First-principles data

According to r2SCAN, γ-Ni31Si12 has a formation energy of -0.47 eV/atom. Experimentally, Ni31Si12 (P321) has a formation enthalpy of -1850 kJ/mol, or -0.4459 eV/atom.

At the r2SCAN level, α-YSF (P4/nmm) shows a formation energy of -3.35 eV/atom.

According to r2SCAN+rVV10, β-magnesium dichloride (P-3m1) has a formation energy of -2.23 eV/atom. In experiments on MgCl2 (R-3m), the formation enthalpy is -641.7 kJ/mol, or -2.217 eV/atom (298 K, reviewed thermochemical data).

According to r2SCAN, Cu2ZrGeS4 (C2/m) has a formation energy of -0.81 eV/atom.

According to r2SCAN+rVV10, NaSnN (P63mc) has a formation energy of -0.21 eV/atom.

According to r2SCAN+rVV10, Ta2SiB2 (Pmmn) has a formation energy of -0.71 eV/atom.

At the r2SCAN level, Be4WO7 (F-43m) shows a formation energy of -2.72 eV/atom.

According to PBE, PdAsTe (P213) has a formation energy of -0.30 eV/atom.

At the r2SCAN level, CoNi2Al3 (P-3m1) shows a formation energy of -0.62 eV/atom.

According to r2SCAN+rVV10, TlH4F5 (I41/a) has a formation energy of -1.76 eV/atom.

At the r2SCAN level, As3O4I (P2/c) shows a formation energy of -0.98 eV/atom.

At the r2SCAN+rVV10 level, lithium bismuthate (C2/m) shows a formation energy of -1.33 eV/atom.

At the r2SCAN level, Ba2Pt (Pnma) shows a formation energy of -0.72 eV/atom.

At the r2SCAN level, PaIrSi3 (I4mm) shows a formation energy of -0.71 eV/atom.

At the r2SCAN level, Hg2InTaO6 (R-3) shows a formation energy of -1.68 eV/atom.

According to r2SCAN, molybdenum monoarsenide (P-6m2) has a formation energy of -0.27 eV/atom.